We ran r²SCAN on orthorhombic lanthanum orthotantalate (-1.2% (010) biaxial strain) and found that its volume is 13.5 A^3/atom. In experiments on unstrained LaTaO4 (Cmc21), the volume is 13.61 Å³/atom (diffraction).
We ran GGA-PBEsol on orthorhombic bismuth metasilicate [Cmc2₁, #36] (-1% (100) biaxial strain) and found that its volume is 13.7 A^3/atom.
We ran GGA-PBEsol on Mn2InB2 [Cmmm] and found that its volume is 10.2 A^3/atom.
We ran DFT-LDA on Ba₂CdAs₂ [Cmc2₁, #36] and found that its volume is 30.7 A^3/atom. Measurements on it find a volume of 32.18 Å³/atom (150 K, diffraction).
We ran HSEsol on Ti2Mg [C2/m] and found that its volume is 18.3 A^3/atom.
When Al₂Sn₃SiO₁₁ [P1, #1] is calculated with rVV10, the volume is 14.7 A^3/atom.
When PtAl₄Si [P4/mmm, #123] is calculated with optB88-vdW, the volume is 17.8 A^3/atom.
When KVOBr₃Cl [P1, #1] (+0.75% (001) biaxial strain) is calculated with r²SCAN, the volume is 27.3 A^3/atom.
We ran GGA-PBEsol on MgYPdCu [F4̄3m, #216] and found that its volume is 18.2 A^3/atom.
When RhSn₂ [Fm3̄m, #225] is calculated with SevenNet-0 (machine-learned potential), the volume is 22.1 A^3/atom. As measured, RhSn2 (I4/mcm) has a volume of 19.37 Å³/atom (diffraction).
We ran r²SCAN on Ca₄AsSbO [I4mm, #107] (+1.6% (100) biaxial strain) and found that its volume is 24.9 A^3/atom.
We ran HSE on NbGa [Cmcm, #63] and found that its volume is 16.4 A^3/atom.
We ran PET-OMAD-S (machine-learned potential) on AuAg [Pmmn, #59] and found that its volume is 16.8 A^3/atom.
We ran HSE on YZrCu2Ga2 [P-6m2] and found that its volume is 18.1 A^3/atom.
When SrPdP [P6₃/mmc, #194] is calculated with HSE03+SOC, the volume is 22.0 A^3/atom.
We ran r²SCAN on ZnSnF₆ (zinc hexafluorostannate) [R3̄, #148] and found that its volume is 13.3 A^3/atom. Experiment gives ZnSnF6 (R-3) a volume of 13.55 Å³/atom (diffraction).
We ran GGA-PBEsol on La₂Br₄ICl [Amm2, #38] and found that its volume is 32.2 A^3/atom.
When Sr₂BiTaO₆ [Fm3̄m, #225] is calculated with HSE, the volume is 15.3 A^3/atom.
We ran GGA-PBEsol on zincblende magnesium selenide [F4̄3m, #216] (+0.75% (111) biaxial strain) and found that its volume is 26.4 A^3/atom.
When Mg₂Zn₃CdS₂Se₄ [P1, #1] is calculated with r²SCAN, the volume is 23.7 A^3/atom.
We ran GGA-PBEsol on SiO₂ (silicon(IV) oxide) [P6₃22, #182] and found that its volume is 15.9 A^3/atom. In the lab, SiO2 (P3221) shows a volume of 13.03 Å³/atom (diffraction).
We ran PBEsol+D3(BJ) on GaAl₂P₂As [I4̄m2, #119] and found that its volume is 20.8 A^3/atom.
When NiWTe [P3m1] is calculated with BEEF-vdW, the volume is 17.6 A^3/atom.
We ran r²SCAN on CsKAs₂O₄ [C2, #5] and found that its volume is 20.3 A^3/atom.
We ran r²SCAN on Li₄PoTe [P4/mmm, #123] and found that its volume is 24.1 A^3/atom.
We ran HSE on Heusler YCu₂In and found that its volume is 18.3 A^3/atom. Measurements on YCu2In (Fm-3m) find a volume of 17.98 Å³/atom (diffraction).
We ran GGA-PBEsol on Ca₂SF₂ [I4/mmm, #139] and found that its volume is 16.1 A^3/atom.
When Ba₄CaTe₅ [I4/mmm, #139] is calculated with PET-OMat-S (machine-learned potential), the volume is 42.5 A^3/atom.
We ran vdW-DF-cx on Zr₂InAl [P4/mmm, #123] and found that its volume is 20.3 A^3/atom.
We ran GGA-PBEsol on CuBiS₂ [Pnma, #62] (at 3 GPa) and found that its volume is 20.3 A^3/atom. Experiment gives CuBiS2 (Pnma) at ambient pressure a volume of 21.81 Å³/atom (diffraction).
When TiAuIn2 [P4/mmm] is calculated with SevenNet-0 (machine-learned potential), the volume is 19.9 A^3/atom.
When B₄CO₄ [I4̄, #82] (at 5 GPa) is calculated with r²SCAN, the volume is 6.6 A^3/atom.